{"formula": "orthorhombic CsTlSiCl5Br", "sg": "No. 44", "xc": "HSE06 hybrid DFT", "remark": "without LO-TO splitting", "highest optical phonon frequency at Γ [cm-1]": 422}
{"formula": "cubic BaY2O4", "sg": "No. 227", "case": "ε_biax = +2.25% in the (110) plane", "xc": "HSE06+BSE", "index of refraction n at a wavelength of 589 nm accounting for electron-hole attraction": 2.029}
{"formula": "rhombohedral YZrN2", "sg": "No. 166", "xc": "MACE-MPA-0 (machine-learned potential)", "bulk modulus [GPa]": 198}
{"formula": "orthorhombic B5NAs4", "sg": "No. 44", "xc": "r2SCAN meta-GGA", "average volume per atom [Å³/atom]": 12}
{"formula": "tetragonal Hf2WB2", "sg": "No. 127", "xc": "PET-MAD-S 1.6 (machine-learned potential)", "polycrystalline shear modulus in the Voigt-Reuss-Hill approximation [GPa]": 150.0, "E_VRH [GPa]": 358.1, "second-order elastic constant C11 [GPa]": 379.2, "second-order elastic constant C12 [GPa]": 100.0, "second-order elastic constant C13 [GPa]": 105.3, "second-order elastic constant C33 [GPa]": 375.6}
{"formula": "hexagonal Ti3AuN2", "sg": "No. 194", "xc": "r²SCAN-L", "near-Fermi-level density of states (DOS, window half-width ≈ 0.4 eV) [states/eV per atom]": 0.588}
{"formula": "hexagonal Al4SiC4", "case": "ε_biax = +0.75% in the (0001) plane", "measured": "unstrained Al4SiC4 (P63mc): volume 11.20 Å³/atom (298 K, diffraction)", "xc": "r2SCAN meta-GGA", "average volume per atom [Å³/atom]": 11}
{"formula": "Sr2AgCd", "sg": "Amm2", "xc": "PET-OMAD-S (machine-learned potential)", "polycrystalline shear modulus in the Voigt-Reuss-Hill approximation [GPa]": 11.99, "E_VRH [GPa]": 31.20, "Poisson's ratio (Voigt–Reuss–Hill average)": 0.301, "vL (polycrystal) [km/s]": 2.880, "polycrystalline shear wave velocity [km/s]": 1.536, "θD from the mean sound velocity [K]": 160.4}
{"formula": "orthorhombic Ag2O3", "sg": "No. 43", "case": "uniaxial [001] strain of -1.5%", "xc": "HSE06 hybrid DFT", "lowest zone-center optical phonon frequency (negative if imaginary) [cm-1]": 115.9}
{"formula": "Cd2SnPbGe2P2As2", "sg": "P1", "case": "-1.6% biaxial strain in the (100) plane", "xc": "HSE06 hybrid DFT", "total energy per atom referenced to zero strain [meV per atom]": 4.165, "average in-plane stress (tensile positive) [GPa]": -1.749}
{"formula": "orthorhombic HgZn3S2Se2", "sg": "No. 25", "xc": "r2SCAN meta-GGA", "remark": "without LO-TO splitting", "highest optical phonon frequency at Γ [cm-1]": 306}
{"formula": "tetragonal Ca2ScAg3", "sg": "No. 123", "xc": "HSE06 hybrid DFT", "near-Fermi-level density of states (DOS, window half-width ≈ 0.4 eV) [states/eV per atom]": 0.596}
{"formula": "ScGa2N3", "sg": "Imm2", "xc": "PET-OMat-S (machine-learned potential)", "lowest zone-center optical phonon frequency (negative if imaginary) [cm-1]": 162.0}
{"formula": "AuCu2SbS4", "sg": "I-42m", "xc": "HSEsol", "remark": "doubtful", "theoretical VBM–CBM gap [eV]": 0.5}
{"formula": "rhombohedral Y2SH4", "sg": "No. 166", "xc": "DFT-LDA", "θD from the mean sound velocity [K]": 575.9}
{"formula": "monoclinic LuScSe2O6F2", "sg": "No. 6", "xc": "HSE06+BSE", "remark": "doubtful", "Eb^exc of the direct-exciton ground state [eV]": 1.208, "EX (lowest bright state) [eV]": 4.242, "index of refraction n at a wavelength of 589 nm accounting for electron-hole attraction": 1.890}
{"formula": "rhombohedral CdPtF6", "sg": "No. 148", "xc": "PET-OMat-S (machine-learned potential)", "lowest zone-center optical phonon frequency (negative if imaginary) [cm-1]": 107.0}
{"formula": "hexagonal CaAg2Sn3", "sg": "No. 191", "xc": "MACE-MPA-0 (machine-learned potential)", "remark": "without LO-TO splitting", "highest optical phonon frequency at Γ [cm-1]": 143}
{"formula": "Cs2AgBiCl6 double perovskite", "case": "ε_biax = -0.8% in the (001) plane", "measured": "unstrained Cs2AgBiCl6 (Fm-3m): volume 31.43 Å³/atom (293 K, diffraction)", "xc": "DFT-LDA", "average volume per atom [Å³/atom]": 28}
{"formula": "tetragonal Co4Ni2AlIn5", "sg": "No. 139", "xc": "r2SCAN meta-GGA", "lowest zone-center optical phonon frequency (negative if imaginary) [cm-1]": 90.30}
{"formula": "tetragonal LuScTe", "sg": "No. 129", "xc": "SOGGA", "E_form [eV per atom]": -0.8}
{"formula": "cubic HfRhPdSn", "sg": "No. 216", "case": "lattice parameters set to HfRhNiSn values", "xc": "DFT (PBEsol)", "remark": "without LO-TO splitting", "highest optical phonon frequency at Γ [cm-1]": 182}
{"formula": "tetragonal BaMg2Zn2", "sg": "No. 139", "xc": "PET-MAD-S 1.6 (machine-learned potential)", "remark": "without LO-TO splitting", "highest optical phonon frequency at Γ [cm-1]": 215}
{"formula": "MgNb2O6", "sg": "Amm2", "xc": "HISS", "θD from the mean sound velocity [K]": 318.9}
{"formula": "α-NiS", "sg": "No. 194", "xc": "BLYP", "near-Fermi-level density of states (DOS, window half-width ≈ 0.2 eV) [states/eV per atom]": 0.697}
{"formula": "trigonal Cu3Rh2Pt", "sg": "No. 156", "xc": "DFT (PBEsol)", "intrinsic resistivity at 300 K [micro-ohm cm]": 16}
{"formula": "rhombohedral Mg2NiZn3", "sg": "No. 166", "xc": "HSE06 hybrid DFT", "average volume per atom [Å³/atom]": 15}
{"formula": "tetragonal CuIn5", "sg": "No. 123", "case": "lattice parameters set to AuIn5 values", "xc": "DFT (PBEsol)", "near-Fermi-level density of states (DOS, window half-width ≈ 0.2 eV) [states/eV per atom]": 0.435}
{"formula": "orthorhombic CuC2N3", "sg": "No. 63", "xc": "r²SCAN+D3(BJ)", "E_form [eV per atom]": 0.3}
{"formula": "Ti2PtPdGa2", "sg": "P-6m2", "case": "at 12 GPa", "xc": "PBEsol+DMFT", "largest long-lived d-shell local moment in the paramagnetic state [Bohr magnetons]": 0.137, "max. instantaneous d moment [Bohr magnetons]": 1.615, "quasiparticle mass enhancement factor m*/mb": 1.149}
{"formula": "tetragonal Cs2TeI4Cl2", "sg": "No. 139", "xc": "DFT (PBEsol)", "effective mass of electrons [m_e]": 0.33}
{"formula": "tetragonal HfTiNbC3", "sg": "No. 107", "xc": "DFT (PBEsol)", "E_form [eV per atom]": -0.8}